First-principles data

Ta2IrB2 in P4/mbm, #127
functional: r²SCAN
density of states within about 0.4 eV of the Fermi level: 0.449 states/eV per atom

LaZnIn in P6_3mc, #186
functional: HSEsol
density of states within about 0.4 eV of the Fermi level: 0.179 states/eV per atom

CaY2Al9 in R-3m, #166, substitutional Hf impurity at the Ca site (Hf_Ca), 1/4 substitution
functional: PBEsol
density of states within about 0.4 eV of the Fermi level: 0.477 states/eV per atom

Au2AgSn4 in R-3m, #166
functional: PBEsol
density of states within about 0.4 eV of the Fermi level: 0.397 states/eV per atom

In2Bi2Te5 in P-3m1, #164
functional: HSE06+D3(BJ)
remark: doubtful
density of states within about 0.4 eV of the Fermi level: 0.309 states/eV per atom

L12 Ni3Ge, substitutional Sn impurity at the Ge site (Sn_Ge), 1/8 substitution
functional: SOGGA
density of states within about 0.4 eV of the Fermi level: 0.705 states/eV per atom

Ca2Cu3ZnGe4 in P-4m2, #115, neutral Cu antisite on the Ge site (Cu_Ge) (site 2 of 3), 30-site supercell
functional: BEEF-vdW
density of states within about 0.4 eV of the Fermi level: 0.336 states/eV per atom

FeIr3 in P4/mmm, #123, substitutional Ca impurity at the Ir site (Ca_Ir) (site 1 of 2), 1/24 substitution
functional: r²SCAN
density of states within about 0.4 eV of the Fermi level: 0.902 states/eV per atom
net spin moment of the cell: 0.000 μB
largest spin moment on one atom: 3.252 μB

hcp Al in P6_3/mmc, #194, substitutional Sn (Sn_Al), 1/48 substitution
functional: r²SCAN
density of states within about 0.4 eV of the Fermi level: 0.410 states/eV per atom

NiHg4 in Im-3m, #229, neutral Hg antisite on the Ni site (Hg_Ni), 25-site supercell
functional: LDA
density of states within about 0.4 eV of the Fermi level: 0.302 states/eV per atom

Hf2CoAl8 in Cmmm, #65, substitutional Pb impurity at the Al site (Pb_Al) (site 1 of 3), 1/24 substitution
functional: PBEsol
density of states within about 0.4 eV of the Fermi level: 0.389 states/eV per atom

La2Pd4Sb3As in P-4m2, neutral Pd vacancy (site 2 of 3), 30-atom cell
functional: r2SCAN+SOC
density of states within about 0.4 eV of the Fermi level: 0.393 states/eV per atom

Heusler TiCo2Sn in Fm-3m
functional: LDA
density of states within about 0.4 eV of the Fermi level: 0.789 states/eV per atom
spin polarisation near the Fermi level: -13.20 %
largest spin moment on one atom: 0.772 μB
measured: ordered moment 1.03 μB (for Co, Moment per Co)

Cu2HgSnS3Te in Cm, #8
functional: BEEF-vdW
density of states within about 0.4 eV of the Fermi level: 0.143 states/eV per atom

1T-NbS2 in P-3m1, Au substituting for Nb, 1 in 9
functional: HSE06+D3(BJ)
density of states within about 0.4 eV of the Fermi level: 0.305 states/eV per atom

CaMg5La2 in C2/m, #12, neutral Mg vacancy (V_Mg) (next to 4 Ca and 8 Mg), 32-site supercell
functional: optB88-vdW
density of states within about 0.4 eV of the Fermi level: 0.849 states/eV per atom